| crystal | symmetry | system | theory | remark | formation energy [eV per atom] | experiment |
|---|---|---|---|---|---|---|
| Mo6Nb4TiTa | Cmmm, no. 65 | periodic 1/1 multilayer | WC | doubtful: it includes the strain energy of another functional's geometry | -0.13 | - |
| ordered Zr0.5Hf0.5Si | Pmn2_1, no. 31 | - | rev-vdW-DF2 | doubtful: it includes the strain energy of another functional's geometry | -0.88 | - |
| VCa2O3 | P-3m1, no. 164 | - | PBEsol | not the ground state | -2.54 | - |
| TaRuCoAl | F-43m | - | PBEsol | - | -0.53 | - |
| Ta6RhSb | Pm-3 | 1 + 1 superlattice | WC | doubtful: it includes the strain energy of another functional's geometry | -0.12 | - |
| Ti3Al | Pmmn | - | MACE-MPA-0 (machine-learned potential) | - | -0.27 | Ti3Al (P63/mmc): formation enthalpy = -96 kJ/mol |
| GaFe2Ti | P4/mmm, no. 123 | - | LDA | doubtful: it includes the strain energy of another functional's geometry | -0.33 | - |
| D022 Al3Nb | - | - | SCAN | doubtful: it includes the strain energy of another functional's geometry | -0.47 | - |
| BaAuSi | P-6m2 | - | HSE06 | doubtful: it includes the strain energy of another functional's geometry | -0.57 | - |
| VGe2 | I4/mmm, no. 139 | - | PBEsol | - | -0.23 | - |
| Ga3Al3N3P2As | P1, no. 1 | periodic 2/2 multilayer | r²SCAN | - | -0.63 | - |
| CuYMgAs2 | P3m1, no. 156 | - | MS-B86bl | - | -0.86 | - |
| δ-VN | - | - | RPA@r2SCAN | - | -1.05 | formation enthalpy = -52 kcal/mol (298 K) |
| Ag2YbLiSb2 | P-3m1, no. 164 | - | MS0 | doubtful: it includes the strain energy of another functional's geometry | -0.54 | - |
| ordered PtSn0.5Ge0.5O | Pc, no. 7 | periodic 2/2 multilayer | r²SCAN | - | -0.82 | - |
| SnInPt2Ba2Ge4 | P4mm, no. 99 | periodic 1/1 multilayer | MS2 | doubtful: it includes the strain energy of another functional's geometry | -0.65 | - |
| SbAs5 | Cm | - | PBEsol | - | 0.02 | - |
| Hf2As | I4/mmm, no. 139 | - | MS1 | doubtful: it includes the strain energy of another functional's geometry | -0.76 | - |
| Sc4SbAsS2 | R-3m, no. 166 | periodic 1/1 multilayer | PBEsol | - | -1.60 | - |
| Pd3Cu3Co2 | Pmmm, no. 47 | periodic 1/1 multilayer | MACE-MPA-0 (machine-learned potential) | - | 0.05 | - |
| HfRbCsF4Br2 | P2/m, no. 10 | periodic 2/2 multilayer | HSE06 | doubtful: it relaxed to a cell whose proportions differ from the given one's by over 8% | -3.03 | - |
| CuFeNiCo | Pmn2_1, no. 31 | periodic 2/2 multilayer | r²SCAN | doubtful: it includes the strain energy of another functional's geometry | 0.07 | - |
| Rb2Pt3Se2S2 | Cmmm | 2 + 2 superlattice | MS2 | doubtful: it includes the strain energy of another functional's geometry | -0.67 | - |
| Ni2CoFeZr2Hf2 | Amm2, no. 38 | periodic 1/1 multilayer | r2SCAN+rVV10 | - | -0.26 | - |
| BiU2SbTe2 | P2_1/m, no. 11 | periodic 2/2 multilayer | PBEsol | - | -0.38 | - |
| tetragonal YSi2 | - | - | mBEEF | doubtful: it includes the strain energy of another functional's geometry | -0.47 | - |
| Al4IrCu | P4/mmm, no. 123 | periodic 1/1 multilayer | PBEsol | - | -0.41 | - |
| Zr8NiPtGa2 | P422 | - | HSE06 | - | -0.53 | - |
| Li2GeTe3 | Imm2, no. 44 | - | HSE06 | - | -0.60 | - |
| AgAuCu4 | Amm2 | 1 + 1 superlattice | HSE06 | doubtful: it includes the strain energy of another functional's geometry | 0.00 | - |
| Hf2NiCu3AlGa | P3m1 | 1 + 1 superlattice | PBEsol | - | -0.41 | - |
| ZnAuLa2Ge2 | P-6m2, no. 187 | - | PET-MAD-S 1.6 (machine-learned potential) | - | -0.88 | - |